Calculated properties

Calculations on WNbGe4 (P4/mmm, No. 123) with MACE-MPA-0 (machine-learned potential) yield an elastic constant C44 of 110.9 GPa, a ν (Hill average) of 0.221, a speed of sound (longitudinal, polycrystalline) of 5.561 km s⁻¹, a polycrystalline transverse sound velocity of 3.328 km s⁻¹ and a Debye temperature derived from elastic moduli of 435.2 K.

With DFT (PBEsol), we obtain for AlNaSi (P4/nmm, No. 129) (external pressure of 4 GPa) (remark: without LO-TO splitting) a highest Γ-point phonon frequency of 425 cm-1.

Calculations on AlB2-type niobium diboride (external pressure of 6 GPa) with LAK yield a density of states within about 0.2 eV of the Fermi energy of 0.330 states/eV per atom and a ⟨vF⟩ of 8.633 10⁵ m/s.

Calculations on LiBa (Pm-3m, No. 221) with DFT (PBEsol) yield a calculated density of 2.955 g/cm^3, a nearest-neighbor distance averaged over all atoms of 3.748 Å, a mean bond length at the Ba site for 8-fold coordination of 3.748 Å and a mean bond length at the Li site for 8-fold coordination of 3.748 Å.

Calculations on Pd (palladium) (Fm-3m, No. 225) ((001) biaxial strain, ε = +2.25%) with DFT (PBEsol) yield a ρph(300 K) in the ab plane of 8.356 μΩ·cm, a ρc (phonon-limited, 300 K) of 8.965 μΩ·cm, an electron-phonon coupling constant λ of 0.371 and an electronic MFP λe (T = 300 K) of 7.212 nm. In experiments on unstrained Pd (Fm-3m), the resistivity is 10.8 μΩ cm (bulk value). In experiments on unstrained Pd (fcc, Fm-3m), the resistivity is 10.8 μΩ cm (273 K).

With GW (G0W0@PBEsol), we obtain for B2NP (P-4m2, No. 115) (-1% uniaxial deformation along [001]) a calculated lowest direct bandgap of 1.272 eV.

With DFT (r2SCAN), we obtain for WC-type molybdenum phosphide a resistivity–mean free path product in the basal plane of 13.08 10⁻¹⁶ Ω m² and a c-axis resistivity scaling figure of merit (ρ0λ) of 9.190 10⁻¹⁶ Ω m².

Calculations on rock-salt NaCl (Fm-3m) (at 8 GPa) with PBE+D3(BJ) yield a volume of 18 Å^3/atom. Experiment gives NaCl (Fm-3m) at ambient pressure a volume of 22.19 Å³/atom (diffraction).

With PET-OMAD-S (machine-learned potential), we obtain for Mo2AsB (P-6m2, No. 187) a formation energy from the elements of -0.2 eV atom⁻¹.

With optB86b-vdW, we obtain for AlB2-type zirconium diboride a density of states within about 0.2 eV of the Fermi energy of 0.104 states/eV per atom.

With DFT (PBEsol), we obtain for TiAl (titanium aluminide) (P-3m1, No. 164) (m/n superlattice, m = 4, n = 4) a resistivity ρ at 300 K of 48 μΩ·cm. In the lab, TiAl (P4/mmm) shows a resistivity of 31 μΩ cm (295 K).

Calculations on GaIn2N3 (P-3m1, No. 164) with GFN1-xTB (tight binding) (remark: without LO-TO splitting) yield a highest Γ-point phonon frequency of 356 cm-1.

Calculations on B1 barium telluride with DFT (PBEsol) yield a calculated lowest direct bandgap of 1.785 eV.

Calculations on CdMgS2 (P-4m2, No. 115) ((001) biaxial strain, ε = +2%) with DFT (PBEsol) yield a minimum optical phonon frequency ω_min at the Γ point (imaginary modes negative) of 85.67 cm-1, a mean κ_lat (T = 300 K) of 11.47 W/m-K, a 300 K lattice thermal conductivity (LTC) transverse to the c axis of 12.60 W/m-K, a κL along the c axis at 300 K of 9.193 W/m-K and an isotopically pure lattice thermal conductivity κ_pure at 300 K, averaged over x, y and z of 11.82 W/m-K.

Calculations on B11 AgTi (P4/nmm, No. 129) ((001) biaxial strain, ε = -1.5%) with DFT (PBEsol) yield a c-axis resistivity scaling figure of merit (ρ0λ) of 16.86 10⁻¹⁶ Ω m² and an average in-plane stress (tensile positive) of -2.365 GPa.

With PET-OMAD-S (machine-learned potential), we obtain for CsCl-type RuSc a ν (Hill average) of 0.345, a speed of sound (longitudinal, polycrystalline) of 5.190 km s⁻¹, a polycrystalline transverse sound velocity of 2.525 km s⁻¹ and a Debye temperature derived from elastic moduli of 336.3 K.